DFT results

tetragonal Pt₅Ag (P4/mmm), (110)-oriented surface, 5.9 Å film | r2SCAN | density of states within about 0.2 eV of the Fermi level 1.368 states/eV per atom
MnFe3Ni2 (P4mm), (110) surface, 6.0 Å film | PBEsol | mean distance to the nearest neighbour 2.387 Å | distance between the film's outermost nuclei 4.164 Å | shortest distance between two atoms 2.344 Å
hexagonal LuCo₃B₂ (P6/mmm), Zr substituting for Lu, 1 in 6 | r2SCAN | substitution energy -0.30 eV
cubic BaAgSi (P2₁3), La substituting for Ba, 1 in 8 | HSEsol | density of states within about 0.4 eV of the Fermi level 0.386 states/eV per atom
Pb4Se3Te (Cmmm), neutral Pb interstitial, 32-atom cell, from the pure elements | HSE06 (remark: doubtful: it includes the strain energy of another functional's geometry) | defect formation energy 2.39 eV
Sb2Te3 (Fdd2), Sn substituting for Sb, 1 in 12 | r2SCAN (remark: doubtful: the cells may differ in a second way, such as a distortion that only some of them made, so their differences needn't come from the stated change) | lattice constant a 13.32 Å | lattice constant b 13.95 Å | lattice constant c 7.666 Å | mean distance from the doped site to its 6 nearest neighbours 3.126 Å | change in volume per atom -0.389 %
orthorhombic LaGaO₃ (Pnma), Y substituting for La, 1 in 8 | RS-DDH | calculated widest gap near the Fermi level 5.885 eV | calculated gap between filled and empty levels 5.885 eV; vs expt.: undoped LaGaO3 (Pnma): band gap = 4.4 eV
trigonal Ag₂Cu₃Al₂ (P3m1), Pd substituting for Ag (next to 9 Ag and 3 Al), 25% Pd | HSE06 (remark: doubtful: differences from other cells or methods may come from unequal k-meshes, smearings or other settings) | density of states within about 0.4 eV of the Fermi level 0.209 states/eV per atom
orthorhombic In₄Al₃Sb₇ (Imm2), neutral In vacancy (site 1 of 2), 28-atom cell | HSE06 | calculated widest gap near the Fermi level 0.540 eV | calculated gap between filled and empty levels 0.000 eV
orthorhombic Ti₂ZnGe₃ (Amm2) | SG4 | density of states within about 0.2 eV of the Fermi level 0.511 states/eV per atom
monoclinic HfZrW₂C₄ (C2/m), (010)-oriented surface, 7.9 Å film | HSE06 (remark: doubtful: it includes the strain energy of another functional's geometry) | surface energy 3.15 J/m2
tetragonal La₂NiAl₄Ge₂ (I4/mmm), (101)-oriented surface, 16.6 Å film | r2SCAN | work function 3.48 eV
shortite Na₂Ca₂C₃O₉ | HSE06 | lattice constant a 4.953 Å | lattice constant b 11.04 Å | lattice constant c 7.151 Å; vs expt.: a = 4.972, b = 11.068, c = 7.127 Å (293 K, diffraction, on the paper's own axes)
cubic V₆IrNi (Pm3̄), Fe substituting for Ir, 1 in 4 | OFR2 | density of states within about 0.4 eV of the Fermi level 0.995 states/eV per atom
Mg6AlO8 (Fm-3m) | rev-vdW-DF2 | density of states within about 0.4 eV of the Fermi level 0.579 states/eV per atom
lenaite (AgFeS₂), Pb substituting for Ag, 1 in 16 | r2SCAN (remark: doubtful: the moment doesn't fit the electron count, so bands are partly filled on this k-mesh) | calculated widest gap near the Fermi level 0.641 eV | calculated gap between filled and empty levels 0.000 eV; vs expt.: AgFeS2 (I-42d): band gap = 0.88 eV (nanostructure, optical measurements on nanowire ensembles)
SrMgAgZn (R3m), neutral Ag-on-Mg antisite, 32-atom cell | r2SCAN | density of states within about 0.4 eV of the Fermi level 0.520 states/eV per atom
L21 ScPd₂Al, (110)-oriented surface, 8.9 Å film | PET-MAD-S 1.6 (machine-learned potential) | surface energy 1.38 J/m2
trigonal BaScIrO₆ (P312) | r2SCAN | net moment 0.22 μB/atom
rhombohedral Ti₃AlC (R3̄m), Cr substituting for Al, 1 in 7 | r2SCAN | substitution energy 2.24 eV
monoclinic La₂Au₇Al₃ (P2/m), Pb substituting for Al (next to 2 Al and 6 Au), 1 in 6 | vdW-DF-C09 (remark: doubtful: it includes the strain energy of another functional's geometry) | substitution energy 1.19 eV
tetragonal Li₂AgAsS₄ (I4̄2m), (100)-oriented surface, 13.9 Å film | r2SCAN | electron affinity 4.70 eV
rhombohedral HfTi₄C₂N₃ (R3m), neutral Ti vacancy (site 4 of 4), 40-atom cell, from the pure elements | HSE06 (remark: doubtful: it includes the strain energy of another functional's geometry) | defect formation energy 6.40 eV
monoclinic MgIn₂ (Cm) | HSEsol | calculated band gap 0.00 eV